Simulation summary

orthorhombic HfRhNiCu (Pmmm) by MS-PBEl -> density of states N(E) averaged over approximately EF ± 0.2 eV 0.267 states/eV per atom, average band velocity magnitude at EF 3.036 10⁵ m/s
zinc-blende GaSb by DFT (PBEsol) -> lattice thermal conductivity at 300 K, averaged over x, y and z 31.74 W m⁻¹ K⁻¹, direction-averaged lattice contribution to the thermal conductivity at 300 K with every element isotopically pure 32.59 W m⁻¹ K⁻¹; vs lab value: thermal conductivity 40 W/(m K) (300 K)
cubic RaSnO₃ (Pm3̄m) by DFT-LDA (remark: doubtful: the k-mesh, or the interpolation on it, may be too coarse) -> low-frequency dielectric constant 18.3
tetragonal Al₈As₃N₅ (I4̄m2) by DFT (PBEsol) -> formation energy -0.69 eV per atom
CrGa2S4 (P-3m1) by rVV10 -> formation energy -0.72 eV per atom
ScHf4Ti (Amm2), +2.4% biaxial strain in the (100) plane, other dimensions held by r2SCAN meta-GGA (remark: without LO-TO splitting) -> highest-frequency Γ mode without LO–TO splitting 214 1/cm
tetragonal YAgS₂ (P4̄2₁m) by PET-MAD-S 1.6 (machine-learned potential) -> bulk elastic modulus 70 GPa
Hf2Al (P63/mmc) by vdW-DF-cx -> volume per atom 19.4 Å^3/atom
monoclinic K₂Ga₂GeO₆ (C2/m), at 9 gigapascals by HSE06 hybrid DFT (remark: without LO-TO splitting) -> highest-frequency Γ mode without LO–TO splitting 660 1/cm
monoclinic HgScOSe (C2/m) by WC -> directionally averaged hole effective mass (harmonic mean) 0.520 m_e
orthorhombic SnGeSTe (Pmn2₁) by vdW-DF3-opt1 -> directionally averaged hole effective mass (harmonic mean) 0.234 m_e
Ca2RhN2 (I4/mmm) by SevenNet-l3i5 (machine-learned potential) -> formation energy -0.65 eV per atom